Computed values

Compound  Symmetry  Case  Method  Remark  Result  lab value
SrMg₂InGe (100) surface  I4mm  film thickness 6.8 Å  DFT-r2SCAN  -  average nearest-neighbor distance ⟨dNN⟩ 2.838 Å; separation of the film's two opposite outermost atomic planes 4.887 Å; minimum interatomic distance 2.602 Å  -
IrNi₅Zn₆  Cmmm  -  DFT-HSE06  doubtful: it includes the strain energy of another functional's geometry  ΔEf -0.27 eV per atom  -
Ba₄PI₅  C2/m  -  DFT-HSE06  -  volume 49.0 A^3/atom  -
MgV4S8  F-43m  -  CAM-B3LYP  -  calculated widest band gap in the vicinity of the Fermi level 4.134 eV; calculated occupied-unoccupied gap 4.134 eV; largest local spin magnetic moment μ_spin 1.601 Bohr magnetons  -
SrMnSb2  P4/nmm  -  DFT-r2SCAN  not the ground state  DOS near EF (about ±0.2 eV) 0.573 states/eV per atom; spin polarisation near the Fermi level -13.03 %; largest local spin magnetic moment μ_spin 3.872 Bohr magnetons  SrMnSb2 (orthorhombic Pnma): ordered moment 4 μB (single crystal, for Mn, 80 K, single-crystal neutron diffraction)
Mg₃Cd₂Zn₂O₇  Cm  neutral Cd-on-Zn antisite defect (Cd_Zn) (site 2 of 2), pure-element reservoirs, 42-atom supercell  BLYP  doubtful: it includes the strain energy of another functional's geometry  formation enthalpy 1.53 eV  -
LaCrF₆ (001) surface  Fm3̄m  film thickness 8.4 Å  DFT-r2SCAN  -  largest local spin magnetic moment μ_spin 2.433 Bohr magnetons  -
IrWO5  Amm2  -  DFT-r2SCAN  -  DOS near EF (about ±0.4 eV) 0.248 states/eV per atom  -